DFT results

Q: What does optB88-vdW give for double perovskite Cs2NaBiCl6?
A: The calculated direct band gap is 3.89 eV.

Q: What does G0W0@HSE06 give for Cs2AgBiBr6 double perovskite (on the r2SCAN+rVV10 structure)?
A: The calculated direct band gap is 4.07 eV.
Experimentally, Cs2AgBiBr6 (Fm-3m) has a smallest direct gap of 2.5 eV (film, optical absorption).

Q: What does HSE06+D3 give for HgIn2Te4 (space group I-42m)?
A: The calculated direct band gap is 1.27 eV.
When HgIn2Te4 (I-42m) is measured, the band gap is 0.9 eV (defect stannite, single crystal, 300 K, direct, E perpendicular to c, electroreflectance).

Q: What does GGA-PBE give for downeyite (SeO2)?
A: The calculated direct band gap is 3.70 eV.